Computed values

Q: What does r2SCAN+rVV10 give for Ti$_{2}$MoSe$_{2}$Te$_{4}$ in P3m1 (lattice parameters set to Ta$_{2}$MoSe$_{2}$Te$_{4}$ values)?
A: The density of states within about 0.2 eV of the Fermi energy is 0.271 states/eV per atom.

Task: estimate the rVV10 result for Zr$_{5}$TaGe$_{4}$ in P4/m ((001) in-plane biaxial strain of +1%).
Answer: theoretical band gap 0.0 eV

Q: What does r2SCAN give for Ba$_{3}$NiRu$_{2}$Ir$_{3}$As$_{6}$ in F222 ((100) in-plane biaxial strain of +2.4%)?
A: The unit cell dimension a is 5.730 Å, the unit cell dimension b is 13.06 Å, the c is 17.67 Å, the ρ$_{calc}$ is 8.532 g/cm³, the mean nearest-neighbour distance is 2.635 Å and the d$_{min}$(Ir–first shell) is 2.434 Å.

Q: What does PBEsol give for willemite-II Si$_{3}$N$_{4}$ ((001) in-plane biaxial strain of +1.5%) (remark: without LO-TO splitting)?
A: The highest optical phonon frequency at Γ is 906 cm-1.
In the lab, unstrained Si3N4 (beta, P63/m) shows a highest zone-centre phonon of 1045 cm⁻¹ (ceramic, 300 K, micro-Raman).

Q: What does PBEsol+DMFT give for VB$_{3}$ in R$\bar{3}$m?
A: The largest screened d-shell local moment in the paramagnetic phase is 0.044 Bohr magnetons, the largest unscreened (instantaneous) d-shell local moment is 1.758 Bohr magnetons and the effective mass enhancement is 1.164.

Task: estimate the HSE06 result for Mg2AsP7 in P1 (-3% uniaxial strain along [001], other dimensions held).
Answer: theoretical band gap 0.9 eV

Task: estimate the PET-OMat-S (machine-learned potential) result for Sr$_{2}$RuFeO$_{6}$ in C2/m ([100] axis strained uniaxially by +1%).
Answer: average volume per atom 12 Å³ per atom

Q: What does r2SCAN give for Au$_{2}$CdSiSe$_{4}$ in I$\bar{4}$2m?
A: The ΔH$_{f}$ is -0.3 eV per atom.

Task: estimate the MS0 result for CSe$_{2}$ in Pa$\bar{3}$.
Answer: theoretical band gap 2.6 eV

Task: estimate the PBEsol result for Cs$_{2}$RhBr$_{5}$ in P4/mmm.
Answer: ΔH$_{f}$ -1.2 eV per atom

Task: estimate the r2SCAN result for CsTcF$_{6}$ in R$\bar{3}$m ((0001) in-plane biaxial strain of -3%).
Answer: out-of-plane strain ε$_{⊥}$ for the (0001) orientation 3.303 %

Task: estimate the PBEsol result for Pt$_{7}$Ni$_{2}$ in P$\bar{3}$1m (spin-polarized, FM).
Answer: average volume per atom 14 Å³ per atom